Computed values

r²SCAN run on Hf₂TiVO₈ in Pmm2, uniaxially strained by +0.8% along [010] finished: unit cell dimension a = 3.828 angstrom, lattice parameter b = 3.936 angstrom, c-axis length = 9.983 angstrom, crystallographic density D_x = 6.445 g cm⁻³, ⟨d_NN⟩ = 1.962 angstrom, minimum first-shell coordination distance d_min of V = 1.876 angstrom
r²SCAN+rVV10 run on Ge₂H₁₂B₂N₂ in P2₁/c, under 4 GPa finished: unit cell dimension a = 4.169 angstrom, lattice parameter b = 6.975 angstrom, c-axis length = 10.57 angstrom, crystallographic density D_x = 2.446 g cm⁻³, ⟨d_NN⟩ = 1.250 angstrom, minimum first-shell coordination distance d_min of B = 1.209 angstrom
HSE run on SrTiV₂O₈ in P-3m1, initially P-3m1 finished: unit cell dimension a = 5.489 angstrom, c-axis length = 6.730 angstrom, crystallographic density D_x = 3.455 g cm⁻³, ⟨d_NN⟩ = 1.786 angstrom, minimum distance from V to any other atom = 1.626 angstrom
r²SCAN run on AuAgIn₂ in P3m1 finished: unit cell dimension a = 3.326 angstrom, c-axis length = 9.033 angstrom, crystallographic density D_x = 10.26 g cm⁻³, ⟨d_NN⟩ = 2.861 angstrom, minimum first-shell coordination distance d_min of In = 2.848 angstrom, longest In–X distance (X = first-shell neighbor) = 3.326 angstrom
GGA-PBEsol run on L10 FePt in P4/mmm finished: unit cell dimension a = 2.683 angstrom, c-axis length = 3.720 angstrom, crystallographic density D_x = 15.56 g cm⁻³, ⟨d_NN⟩ = 2.657 angstrom, minimum first-shell coordination distance d_min of Fe = 2.657 angstrom, longest Fe–X distance (X = first-shell neighbor) = 2.683 angstrom [expt.: a = 2.719, c = 3.722 Å (ordered FePt, small tetragonal cell); FePt (tetraferroplatinum, P4/mmm): density = 15.07 g/cm³]
HSE run on BaTaNO₂ in Imma finished: unit cell dimension a = 5.795 angstrom, lattice parameter b = 8.143 angstrom, c-axis length = 5.823 angstrom, crystallographic density D_x = 8.806 g cm⁻³, ⟨d_NN⟩ = 2.204 angstrom
GGA-PBEsol run on Co₃PdPt₂ in Amm2, without spin polarization finished: unit cell dimension a = 4.245 angstrom, lattice parameter b = 2.638 angstrom, c-axis length = 13.44 angstrom, crystallographic density D_x = 14.86 g cm⁻³, ⟨d_NN⟩ = 2.522 angstrom
r²SCAN+rVV10 run on HfTi₂SnS₈ in P3m1 finished: unit cell dimension a = 3.539 angstrom, c-axis length = 23.60 angstrom, crystallographic density D_x = 4.213 g cm⁻³, ⟨d_NN⟩ = 2.490 angstrom
r²SCAN run on MoAu₅ in P-62m, +2% equibiaxial strain in (0001) finished: unit cell dimension a = 5.047 angstrom, c-axis length = 4.776 angstrom, crystallographic density D_x = 17.04 g cm⁻³, ⟨d_NN⟩ = 2.850 angstrom, minimum first-shell coordination distance d_min of Au = 2.797 angstrom, longest Au–X distance (X = first-shell neighbor) = 2.974 angstrom
r²SCAN+D3(BJ) run on C10H10AuN2S8 in P-1 finished: unit cell dimension a = 7.527 angstrom, lattice parameter b = 7.891 angstrom, c-axis length = 15.07 angstrom, crystallographic density D_x = 2.490 g cm⁻³, ⟨d_NN⟩ = 1.358 angstrom [expt.: a = 7.506, b = 7.918, c = 15.184 Å (single crystal, 150 K, single-crystal X-ray diffraction, on the paper's own axes)]
r²SCAN run on V₃PtB₄ in Pmmm, -1.5% equibiaxial strain in (001) finished: unit cell dimension a = 2.931 angstrom, lattice parameter b = 3.062 angstrom, c-axis length = 8.267 angstrom, crystallographic density D_x = 8.755 g cm⁻³, ⟨d_NN⟩ = 1.990 angstrom, minimum first-shell coordination distance d_min of Pt = 2.332 angstrom
r²SCAN+D3(BJ) run on C₇H₃IN₄ in P2₁, under 3 GPa finished: unit cell dimension a = 4.048 angstrom, lattice parameter b = 6.581 angstrom, c-axis length = 12.96 angstrom, crystallographic density D_x = 2.645 g cm⁻³, ⟨d_NN⟩ = 1.259 angstrom, minimum first-shell coordination distance d_min of H = 1.077 angstrom [expt.: C7H3IN4 (P21): a = 4.325, b = 6.907, c = 13.398 Å (100 K, X-ray diffraction, on the paper's own axes)]
r²SCAN run on CaPdBN in P4/nmm, +2% equibiaxial strain in (110) finished: unit cell dimension a = 3.791 angstrom, c-axis length = 7.760 angstrom, crystallographic density D_x = 5.103 g cm⁻³, ⟨d_NN⟩ = 1.871 angstrom, minimum first-shell coordination distance d_min of B = 1.369 angstrom, longest B–X distance (X = first-shell neighbor) = 1.369 angstrom [expt.: unstrained CaPdBN (tetragonal, P4/nmm): a = 3.774, c = 7.609 Å]
r²SCAN run on Sr₂Pd₃ZnGe₄ in P-4m2, uniaxially strained by +1% along [001] finished: unit cell dimension a = 4.361 angstrom, c-axis length = 10.46 angstrom, crystallographic density D_x = 7.099 g cm⁻³, ⟨d_NN⟩ = 2.708 angstrom, minimum first-shell coordination distance d_min of Ge = 2.545 angstrom, longest Ge–X distance (X = first-shell neighbor) = 2.576 angstrom
r²SCAN run on AuCu2Li in I-4m2, +2.4% biaxial strain in the (110) plane finished: unit cell dimension a = 3.768 angstrom, c-axis length = 7.651 angstrom, crystallographic density D_x = 10.13 g cm⁻³, ⟨d_NN⟩ = 2.611 angstrom, minimum first-shell coordination distance d_min of Au = 2.611 angstrom, longest Au–X distance (X = first-shell neighbor) = 2.716 angstrom
r²SCAN run on TiTaCo in Fmmm finished: unit cell dimension a = 5.038 angstrom, lattice parameter b = 8.413 angstrom, c-axis length = 8.471 angstrom, crystallographic density D_x = 10.65 g cm⁻³, ⟨d_NN⟩ = 2.547 angstrom, minimum first-shell coordination distance d_min of Co = 2.519 angstrom